## fluorite ThO2, pressure: 6 GPa
DFT-r2SCAN results
cell parameter a: 5.550 Å
mass density: 10.26 g/cm3
mean nearest-neighbour (NN) spacing: 2.403 Å
shortest Th–neighbor distance in the first coordination shell: 2.403 Å
longest Th–neighbour distance in the first coordination sphere: 2.403 Å
ΔV/V0: -2.773 %
measured: ThO2 (fluorite, Fm-3m) at ambient pressure: a = 5.6 Å (298 K), density = 10.05 g/cm³ (ceramic, 298 K)

## GaTiHfC [P-3m1]
DFT-PBEsol results
ρ(300 K): 16.8 μΩ-cm

## AgK5O2Po [P4/mmm]
r²SCAN+D3(BJ)-ATM results
lowest zone-centre optic mode frequency (negative when imaginary): 59.88 cm⁻¹
average high-frequency dielectric constant: 3.392
zero-frequency electronic refractive index (directional average): 1.842

## SnC [P3m1], +0.8% equibiaxial strain in (0001)
DFT-PBEsol results
remark: without LO-TO splitting
maximum zone-center phonon frequency (no LO-TO splitting): 646 cm⁻¹

## Ga [Cmcm], pressure: 6 GPa
PET-OMat-S (machine-learned potential) results
remark: doubtful: it relaxed to a cell whose proportions differ from the given one's by over 8%; without LO-TO splitting
maximum zone-center phonon frequency (no LO-TO splitting): 203 cm⁻¹
measured: Ga (Cmce) at ambient pressure: highest zone-centre phonon = 246 cm⁻¹ (Raman scattering)

## Hg2Zn2SeTe3 [P3m1]
DFT-HSE06 results
computed direct band gap: 0.377 eV

## zinc-blende GaN
RS-DDH results
computed band gap: 3.06 eV
measured: band gap = 3.3 eV (zincblende, direct)

## CaNaTeI [R3m]
DFT-r2SCAN results
formation energy per atom: -1.69 eV atom⁻¹

## LaBa2AsO6 [Fm-3m]
GW (G₀W₀@HSE06) results
computed direct band gap: 6.225 eV

## Mg3Cd3HfO8 [C2/m]
DFT-r2SCAN results
static relative permittivity: 24.4

## IrAl [Pm]
DFT-r2SCAN results
mean Ir-site bond distance (CN = 12): 2.752 Å

## AgTiZr [P4/nmm]
DFT-r2SCAN results
N(E) within ~0.2 eV of EF: 0.617 states/eV per atom
Drude plasma energy ħω_p averaged over directions: 3.534 eV
intraband plasma frequency ωp (E ∥ ab): 3.593 eV
c-axis unscreened plasma energy: 3.414 eV
directionally averaged resistivity–mean free path product: 16.45 10⁻¹⁶ Ω m²
ρλ perpendicular to the c-axis: 15.58 10⁻¹⁶ Ω m²

## Li3PSe4 [P-43m]
SevenNet-0 (machine-learned potential) results
remark: without LO-TO splitting
maximum zone-center phonon frequency (no LO-TO splitting): 394 cm⁻¹

## CdHgTe2 [P3m1], constrained to the PbCdTe2 lattice
HSEsol results
computed band gap: 0.18 eV

## Ti3NbC4 [Cmmm]
DFT-PBEsol results
formation energy per atom: -0.88 eV atom⁻¹

## Ba2CaSnS4 [P2/m]
DFT-PBEsol results
volume: 27.3 Å³/atom